| Crystal | Symmetry | System | Method | Remark | Result | observed |
|---|---|---|---|---|---|---|
| rhombohedral VMoBr₆ | R3̄, No. 148 | - | HSE06 hybrid DFT | - | maximum spin magnetic moment on a single atom 2.537 Bohr magnetons | - |
| LuTe | P63/mmc | - | MACE-MPA-0 (machine-learned potential) | - | volume per atom 27.8 Å3/atom | LuTe (Fm-3m): volume = 26.48 Å³/atom (diffraction) |
| VBBiO | P4/nmm | - | PBEsol+DMFT | - | maximum dynamically screened moment of a d shell in the paramagnetic state 1.989 Bohr magnetons; maximum short-time (τ = 0) d-shell moment 2.360 Bohr magnetons | - |
| Ga2Al2P3Sb | Cm | - | PBEsol+D3 | - | theoretical band gap Eg 0.68 eV | - |
| B2 yttrium monoantimonide | - | - | DFT-LDA | doubtful | ⟨vF⟩ 3.407 10⁵ m/s | - |
| BaMn2As2 | I4/mmm | - | r2SCAN meta-GGA | - | maximum spin magnetic moment on a single atom 4.010 Bohr magnetons | ordered moment = 3.88 μB (tetragonal ThCr2Si2-type, for Mn, 10 K, neutron powder diffraction) |
| monoclinic Al₇P₆Sb | Cm, No. 8 | - | BEEF-vdW | doubtful | CBM effective mass 0.35 mₑ | - |
| SrNi3O4 | Cmmm | - | r2SCAN-L | - | D(E) averaged from about 0.2 eV below to about 0.2 eV above EF 0.478 states/eV per atom; spin polarization near the Fermi level -90.73 %; maximum spin magnetic moment on a single atom 1.070 Bohr magnetons | - |
| rhombohedral Cd₂Pb₃S₃Se₂ | R3̄m, No. 166 | - | AM05 | doubtful | CBM effective mass 0.16 mₑ | - |
| tetragonal FeNi₅Al | P4/mmm, No. 123 | - | rev-vdW-DF2 | not the ground state | theoretical band gap Eg 0.00 eV | - |
| Fe3GaSn2 | P6/mmm | - | DFT (PBEsol) | not the ground state; doubtful: the k-mesh, or the interpolation on it, may be too coarse | MAE (positive for easy axis) 0.126 meV atom⁻¹; magneto-crystalline anisotropy energy (MAE) per volume (positive values favour an easy axis) 1.238 MJ/m³ | - |
| monoclinic Sr₂Nb₂O₇ (strontium pyroniobate) | C2/m, No. 12 | - | G0W0+BSE | - | binding energy of the first direct exciton 1.865 eV; EX (lowest bright state) 5.094 eV; refractive index at λ = 589 nm from the Bethe–Salpeter equation 1.810 | Sr2Nb2O7 (Cmc21): refractive index = 2.17 (at 589 nm, greatest principal value) |
| tetragonal TiCo | P4/mmm, No. 123 | on the lattice of TiIr | WC | - | theoretical band gap Eg 0.00 eV | unstrained TiCo (Pm-3m): band gap = 0 eV (a metal, no gap) |
| tetragonal ZrVCu₂Si₄ | P4mm, No. 99 | - | HSE06 hybrid DFT | - | D(E) averaged from about 0.2 eV below to about 0.2 eV above EF 0.145 states/eV per atom | - |
| monoclinic V₂Au | C2/m, No. 12 | - | vdW-DF-cx | - | D(E) averaged from about 0.2 eV below to about 0.2 eV above EF 1.008 states/eV per atom | - |
| θ-Al₂Cu | I4/mcm, No. 140 | +2.4% biaxial strain in the (100) plane | r2SCAN meta-GGA | - | lattice constant c 4.928 Å; crystallographic density Dx 4.398 g/cc; mean nearest-neighbor separation 2.531 Å; minimum first-shell coordination distance d_min of Cu 2.464 Å; longest center-to-vertex distance in the Cu coordination polyhedron 2.573 Å; strain perpendicular to the (100) plane -2.051 % | unstrained Al2Cu (θ, tetragonal, I4/mcm): density = 4.34 g/cm³; unstrained Al2Cu (θ, I4/mcm): a = 6.067, c = 4.877 Å |
| monoclinic TaNb₃C₄ | P2₁/m, No. 11 | at 3 GPa | r2SCAN meta-GGA | - | D(E) averaged from about 0.4 eV below to about 0.4 eV above EF 0.340 states/eV per atom | - |
| monoclinic Ni₆Au₂SnPb₁₁ | Pm, No. 6 | - | DFT (PBEsol) | - | heat of formation 0.04 eV/atom | - |
| Mg2Y3In | P-3m1 | - | PET-OMat-S (machine-learned potential) | - | G_VRH 28.06 GPa; VRH Young's modulus 70.18 GPa; elastic stiffness coefficient c11 95.73 GPa; elastic stiffness coefficient c12 27.57 GPa; elastic stiffness coefficient c13 17.56 GPa; elastic stiffness coefficient c33 105.1 GPa | - |
| hexagonal UPtSn | P6̄2m, No. 189 | - | LDA (VWN) | - | net magnetic moment μ 0.86 Bohr magnetons per atom | - |
| CdTiSO6 | P-31c | - | r2SCAN meta-GGA | - | volume per atom 10.8 Å3/atom | - |
| hexagonal VCrPt₆ | P6̄m2, No. 187 | - | DFT (PBEsol) | doubtful: two programs disagree under PBEsol | D(E) averaged from about 0.2 eV below to about 0.2 eV above EF 1.234 states/eV per atom; spin polarization near the Fermi level 42.08 %; maximum spin magnetic moment on a single atom 2.591 Bohr magnetons | - |
| tetragonal Mo₄IrRhNi₂ | P4/mmm, No. 123 | - | DFT-LDA | - | heat of formation -0.12 eV/atom | - |
| monoclinic Ba₃SrCu₄O₈ | Cm, No. 8 | +2% biaxial strain in the (010) plane | MACE-MPA-0 (machine-learned potential) | - | volume per atom 16.9 Å3/atom | - |
| orthorhombic BaBiLiSSe₂ | Cmcm, No. 63 | - | r2SCAN meta-GGA | - | heat of formation -1.40 eV/atom | - |
| tetragonal ZnSn₃O₄ | I4mm, No. 107 | - | r2SCAN+D3(BJ) | - | CBM effective mass 0.33 mₑ | - |
| triclinic La₄InGa₃O₁₂ | P1̄, No. 2 | - | HSE06 hybrid DFT | - | theoretical band gap Eg 5.11 eV | - |
| monoclinic CuGe₂As₃ | Cc, No. 9 | at 1 GPa | MACE-MPA-0 (machine-learned potential) | - | volume per atom 22.1 Å3/atom | - |
| rhombohedral BiSbTe₃ | R3m, No. 160 | - | HSE06 hybrid DFT | doubtful: it includes the strain energy of another functional's geometry | heat of formation 0.06 eV/atom | - |
| trigonal Ta₂Cr₃C₂N₃ | P3m1, No. 156 | - | MACE-MPA-0 (machine-learned potential) | without LO-TO splitting | highest optical phonon frequency at Γ 473 cm-1 | - |
| Nb3W3Mo2 | Cmm2 | - | MACE-MPA-0 (machine-learned potential) | without LO-TO splitting | highest optical phonon frequency at Γ 230 cm-1 | - |
| monoclinic UIr | P2₁/c, No. 14 | +4.5% uniaxial strain along [010], other dimensions held | DFT (PBEsol) | - | D(E) averaged from about 0.4 eV below to about 0.4 eV above EF 2.540 states/eV per atom; spin polarization near the Fermi level 51.35 %; maximum spin magnetic moment on a single atom 1.380 Bohr magnetons; E_strained − E_unstrained 19.09 meV atom⁻¹; uniaxial stress (tension positive) 6.762 GPa | unstrained UIr (P21/c): ordered moment = 0.6 μB (for U) |